Calculated properties

With HSE06 hybrid DFT, we obtain for tetragonal Sn4NiIr (P4/mmm, #123) an atomic volume of 21 Å3/atom.
Calculations on tetragonal Cu2BaO2 (I4_1/amd, #141) (under 3 GPa pressure) with rigid-ion Morse (force field) (remark: doubtful: it relaxed to a cell whose proportions differ from the given one's by over 8%) yield an atomic volume of 15 Å3/atom. Measurements on Cu2BaO2 (I41/amd) at ambient pressure find a volume of 16.48 Å³/atom (diffraction).
With B3LYP+SOC, we obtain for Cu6SnWS8 (F-43m) an atomic volume of 21 Å3/atom.
With PET-MAD-S 1.6 (machine-learned potential), we obtain for K2SnWO6 (Fm-3m) an atomic volume of 13 Å3/atom.
With HSE06 hybrid DFT, we obtain for rhombohedral Al2In2P3As (R3m, #160) an atomic volume of 24 Å3/atom.
Calculations on C40 chromium disilicide (biaxially strained by -1% in the (0001) plane) with DFT (PBEsol) yield an atomic volume of 11 Å3/atom. Experimentally, unstrained CrSi2 (P6422) has a volume of 12.02 Å³/atom (diffraction).
With r2SCAN meta-GGA, we obtain for orthorhombic Sc4As3S (Cmmm, #65) an atomic volume of 20 Å3/atom.
With r2SCAN meta-GGA, we obtain for Ga4BSb5 (Imm2) an atomic volume of 26 Å3/atom.
Calculations on 2H-gold (+1% uniaxial strain parallel to [11-20]) with SevenNet-0 (machine-learned potential) yield an atomic volume of 18 Å3/atom. Experimentally, unstrained Au (P63/mmc) has a volume of 17.77 Å³/atom (diffraction).
With N12, we obtain for orthorhombic AlB2P2As (Imm2, #44) (under 7.5 GPa pressure) an atomic volume of 14 Å3/atom.
With r2SCAN meta-GGA, we obtain for In3Al2NP4 (R3m) an atomic volume of 21 Å3/atom.
Calculations on orthorhombic Rb4HCl3 (Cmmm, #65) with DFT (PBEsol) yield an atomic volume of 33 Å3/atom.